crystal; space group; system; theory; V/N [Å³ per atom]; observed
ZrTiCu₂; P4mm; -; PET-OMat-S (machine-learned potential); 16.0; -
Cd₂SSe; R3m; +0.5% biaxial strain in the (0001) plane; PBEsol; 26.6; -
MgZnO₂; P3m1; -1.5% biaxial strain in the (0001) plane; LDA; 11.2; -
LuY2O4Cl; P4/mmm; at 3 GPa; PBE; 15.9; -
InGaAl₃P₅; Imm2; -; PBEsol; 21.3; -
AgCrO₂; C2/m; +0.75% biaxial strain in the (010) plane; PBEsol; 11.6; unstrained AgCrO2 (R-3m): volume = 11.90 Å³/atom (diffraction)
21R-SiC; -; +0.8% biaxial strain in the (10-10) plane; PET-OMat-S (machine-learned potential); 10.6; unstrained SiC (P3m1): volume = 10.35 Å³/atom (diffraction)
HfSiO₄; P2₁; -2% biaxial strain in the (001) plane; PBEsol; 20.0; unstrained HfSiO4 (I41/amd): volume = 10.73 Å³/atom (diffraction)
GeZnSSe; P6̄m2; -; rev-vdW-DF2; 26.9; -
MoSeO₄; P2/m; at 7.5 GPa; LDA; 10.9; -
RuRh₃Co₂; C2/m; +1.2% biaxial strain in the (001) plane; PBEsol; 12.7; -
CdI2-type HfSe₂; -; -; r²SCAN+rVV10; 25.2; -
Y₄MnCuTi₂O₁₂; P1̄; -1.5% biaxial strain in the (001) plane; MACE-MPA-0 (machine-learned potential); 11.8; -
CdHgZnSe3; Imm2; -; WC; 26.4; -
Pb₃Sn₂ZnS₆; P4mm; at 1.5 GPa; PBEsol; 23.2; -
TiPt₂NiSi₄; Pm; +2% biaxial strain in the (010) plane; PBE; 15.0; -
Ta₂W₃C₂N₃; P3m1; +0.5% biaxial strain in the (0001) plane; PET-OMAD-S (machine-learned potential); 10.5; -
K6NbPSe8; R3; -; PBEsol; 30.7; -
Co₂GeSi; P2₁; +3% uniaxial strain along [100]; CHGNet 0.3.0 (machine-learned potential); 11.7; -
BaPbHf₂O₆; I4mm; -; PBE; 14.6; -
Lu₂ScInN₄; I4̄m2; -2.25% biaxial strain in the (110) plane; PBEsol; 12.1; -
K2ClBr; R-3m; +1% biaxial strain in the (0001) plane; PBEsol; 33.1; -
Ge₂ZrNbO₆; P4/mmm; -; SevenNet-l3i5 (machine-learned potential); 13.9; -
Na₂Zn₂SiSe; P4mm; -1.5% biaxial strain in the (001) plane; PET-OMAD-S (machine-learned potential); 20.0; -
AlBN₂; Pm; -; rev-vdW-DF2; 9.5; -
KSrI₃; P4/mbm; -; PET-MAD-S 1.6 (machine-learned potential); 48.3; -
NiAuPd₂In₂; P3m1; -; SevenNet-0 (machine-learned potential); 16.8; -
Fe; Fm3̄m; -; EAM (force field); 12.2; Fe (Im-3m): volume = 11.64 Å³/atom (10 K, diffraction)
PbHgS₂; R3m; -; PBE+D3; 24.0; -
cubic HfO2; Fm-3m; -; PBE; 11.0; volume = 11.15 Å³/atom (diffraction)
rutile SnO₂; -; started as rutile; rigid-ion Morse (force field); 12.0; volume = 11.97 Å³/atom (diffraction)
Mg2PCl; P3m1; -; PBE+D3+SOC; 21.8; -